First-principles data

With PBE0@PBE, we obtain for trigonal Zn3S2Se (P3m1, No. 156) ((0001) plane strained biaxially by -1.5%) a calculated VBM–CBM gap of 3.41 eV.

Calculations on rhombohedral Ba4N2HBr (R-3m, No. 166) ((0001) plane strained biaxially by +0.75%) with r2SCANh+SOC yield a calculated VBM–CBM gap of 1.92 eV.

With hybrid DFT (HSE06), we obtain for tetragonal LaSc2Cu (P4mm, No. 99) (cell parameters taken from LaY2Cu) a calculated VBM–CBM gap of 0.00 eV.

Calculations on Ba3Lu2S6 (I4/mmm) with hybrid DFT (HSE06) yield a calculated VBM–CBM gap of 2.44 eV.

With hybrid DFT (HSE06), we obtain for SiC (P-6m2) (at 3 GPa) a calculated VBM–CBM gap of 2.24 eV. As measured, SiC (phase not stated) at ambient pressure has a band gap of 3.26 eV.

Calculations on Mg3Zn2Te5 (I-4m2) with hybrid DFT (HSE06) yield a calculated VBM–CBM gap of 2.62 eV.

Calculations on monoclinic MgZnPbSnS4 (P2/m, No. 10) with PBEsol+U yield a calculated VBM–CBM gap of 0.00 eV.

Calculations on monoclinic In2O3 (C2/m, No. 12) (cell parameters taken from Y2O3) with PBE0 yield a calculated VBM–CBM gap of 2.12 eV. As measured, unstrained In2O3 (cubic bixbyite, Ia-3) has an optical gap of 3.75 eV.

With hybrid DFT (HSE06), we obtain for orthorhombic FrCs3Br4 (Cmmm, No. 65) ((010) plane strained biaxially by -1.5%) a calculated VBM–CBM gap of 5.37 eV.

With hybrid DFT (HSE06), we obtain for Hg8S5Te3 (P3m1) a calculated VBM–CBM gap of 0.00 eV.

With hybrid DFT (HSE06), we obtain for cubic ZrV3C4 (Pm-3m, No. 221) (cell parameters taken from TaV3C4) a calculated VBM–CBM gap of 0.00 eV.

With HISS+SOC, we obtain for monoclinic Lu3H3I2ClBr3 (Cm, No. 8) a calculated VBM–CBM gap of 4.68 eV.

With hybrid DFT (HSE06), we obtain for orthorhombic HgZn2SeTe2 (Imm2, No. 44) a calculated VBM–CBM gap of 1.27 eV.

Calculations on tetragonal B7NAs6 (I-4m2, No. 119) with evGW@r2SCAN yield a calculated VBM–CBM gap of 1.08 eV.

Calculations on monoclinic Ba2V3O9 (P2_1, No. 4) ((001) plane strained biaxially by +1%) with DFT (r2SCAN) yield a calculated VBM–CBM gap of 0.84 eV.

Calculations on hexagonal YMgB4 (P6/mmm, No. 191) (superlattice with a 2 + 2 repeat) with r2SCAN+SOC yield a calculated VBM–CBM gap of 0.00 eV.

Calculations on orthorhombic ScPt2Cd (Fmmm, No. 69) with rSCAN yield a calculated VBM–CBM gap of 0.00 eV.

With r2SCAN+D4, we obtain for monoclinic AsSeBr (P2_1/m, No. 11) a calculated VBM–CBM gap of 1.22 eV.

With LAK, we obtain for orthorhombic V3CN2 (Amm2, No. 38) (cell parameters taken from Ta3CN2) a calculated VBM–CBM gap of 0.00 eV.

With rVV10, we obtain for monoclinic HfSe3 (P2_1/m, No. 11) (strained +1.5% in shear between [100] and [010]) (remark: doubtful: the gap is so narrow that the bands may be crossed or inverted) a calculated VBM–CBM gap of 0.07 eV. In the lab, unstrained HfSe3 (ZrSe3 type, P21/m) shows an optical gap of 1.02 eV (diffuse reflectance spectroscopy).

With r2SCAN0, we obtain for BaMgBO3F (P-6) a calculated VBM–CBM gap of 7.00 eV.

Calculations on orthorhombic ZrRhNiCu (Pmmm, No. 47) (+1.5% [001] uniaxial strain) with hybrid DFT (HSE06) yield a calculated VBM–CBM gap of 0.00 eV.

Calculations on orthorhombic ZnCd2S3 (Cmc2_1, No. 36) with HSEsol yield a calculated VBM–CBM gap of 2.37 eV.

Calculations on powellite (CaMoO4) ((110) plane strained biaxially by +1%) with hybrid DFT (HSE06) yield a calculated VBM–CBM gap of 5.05 eV. In experiments on unstrained CaMoO4 (tetragonal scheelite, I41/a), the band gap is 4.5 eV (single crystal, optical absorption).